Simulation summary

When scotlandite (lead sulfite) is calculated with DFT (PBEsol), the calculated band gap is 3.26 eV.
When the (001) surface of BiMnO3 (space group Pnma) (5.4 Å film) is calculated with hybrid DFT (HSE06), the calculated band gap is 1.87 eV. Measurements on bulk BiMnO3 (monoclinic distorted perovskite, C2/c) find a band gap of 0.9 eV (powder, soft X-ray emission and absorption).
When the (11-20) surface of SrCaAg2As2 (space group P-3m1) (6.7 Å film) is calculated with HISS, the calculated band gap is 0.68 eV.
We ran HISS on a nanosheet of VHfS₂Se₂ (space group C2/m, monoclinic) (1 layer) and found that its calculated band gap is 0.00 eV.
When the (112̄0) Au₂MgCa surface (space group R3̄m, rhombohedral) (9.3 Å film) is calculated with DFT (PBEsol), the calculated band gap is 0.00 eV.
We ran DD-r2SCANH on Sn₂BO₃Br (space group P321, trigonal) and found that its calculated band gap is 3.92 eV.
We ran DFT (LDA) on a sheet of VSe2 (space group Cmce) (2 layers) and found that its calculated band gap is 0.00 eV.
We ran hybrid DFT (HSE06) on the (100) face of sodium aurate (NaAuO₂) (space group Cmcm, orthorhombic) (7.2 Å film) and found that its calculated band gap is 2.63 eV.
When the (010) CuPdCa₃ surface (space group P2₁/m, monoclinic) (4.2 Å film) is calculated with GAM, the calculated band gap is 0.00 eV.
We ran hybrid DFT (HSE06) on a (100)-oriented film of Ag₂BaGe₂ (about 9 Å thick, with Cu for the outermost Ag) and found that its calculated band gap is 0.00 eV.
We ran hybrid DFT (HSE06) on Zr4SnPN2 (space group P-6m2) and found that its calculated band gap is 0.00 eV.
We ran DFT (PBEsol) on Mo₈TaTi₃ (space group Immm, orthorhombic) and found that its calculated band gap is 0.00 eV.